| Formula | Symmetry | Case | Functional | Cell volume per atom [A^3/atom] | expt. |
|---|---|---|---|---|---|
| ScGaAl2N4 | P3m1 | P3m1 order with 20% unlike pairs | MACE-MPA-0 (machine-learned potential) | 11.8 | - |
| LiPdAl₂ | #225 | - | r²SCAN | 14.0 | volume 13.81 Å³/atom (diffraction) |
| Mg₄ZnO₅ | #166 | -3% equibiaxial strain in (101̄0) | rigid-ion Morse (force field) | 9.1 | - |
| Y₃ScNi₄Sb₄ | #215 | - | MACE-MPA-0 (machine-learned potential) | 21.0 | - |
| In₅AlSb₂As₄ | #25 | - | optB88-vdW | 30.9 | - |
| In₂GaS₃ | #71 | - | GGA-PBE | 21.8 | - |
| WReS₄ | #187 | P = 1 GPa | rev-vdW-DF2 | 17.4 | - |
| FeCoCuPb | #216 | - | GGA-PBE | 14.8 | - |